Benchmark for Ni2C6P2O9 (P-43m)

### Volume
| source | value | notes |
|---|---|---|
| measured | 18.00 Å³/atom | diffraction |
| r2SCAN+rVV10 | 17.8 Å³/atom | calculated |